KH4IF4 [Amm2] was studied in DFT (r2SCAN), where its theoretical band gap equals 4.82 eV.
Within hybrid DFT (HSE06), chalcostibite copper antimony disulphide [No. 62] is found to have a theoretical band gap of 1.59 eV. Experiment gives CuSbS2 (Pnma) a band gap of 1.5 eV (approximate).
ZnAl2Se4 [I-4] was studied in DD-r²SCANH with spin-orbit coupling, where its theoretical band gap equals 3.80 eV. As measured, it has a band gap of 3.52 eV (13 K, optical energy gap).
Within hybrid DFT (HSE06), BrRb3S3Ti [No. 173] is found to have a theoretical band gap of 1.76 eV.
Within DFT (r2SCAN), CrGeHf [No. 139] (ISPIN = 1) is found to have a theoretical band gap of 0.00 eV.
PbS [R3m] was studied in DFT (r2SCAN), where its theoretical band gap equals 1.89 eV. As measured, PbS (Fm-3m) has a band gap of 0.4 eV (298 K).
K2Ni3S4 [No. 70] (start: r²SCAN) was studied in GW (G0W0@r²SCAN), where its theoretical band gap equals 1.52 eV.
F3Si [No. 12] was studied in rev-vdW-DF2, where its theoretical band gap equals 6.38 eV.
Within HSEsol, AsBeLi [No. 129] is found to have a theoretical band gap of 1.52 eV.
B2MoV2 [No. 127] was studied in DFT (r2SCAN), where its theoretical band gap equals 0.00 eV.
LiS2Sn [No. 164] was studied in DFT-PBEsol, where its theoretical band gap equals 0.00 eV.
BiI2Sb2 [No. 12] was studied in r²SCAN+rVV10, where its theoretical band gap equals 0.25 eV.
Within DFT (r2SCAN), B6LiNi6Re6 [No. 166] (ISPIN = 1) is found to have a theoretical band gap of 0.00 eV.
Within DFT (r2SCAN), antifluorite disodium selenide [No. 225] is found to have a theoretical band gap of 2.67 eV.
Within DFT (r2SCAN), AgVF7 [C2/c] is found to have a theoretical band gap of 0.90 eV.
BaBr4STl4 [No. 139] was studied in DFT (r2SCAN), where its theoretical band gap equals 2.50 eV.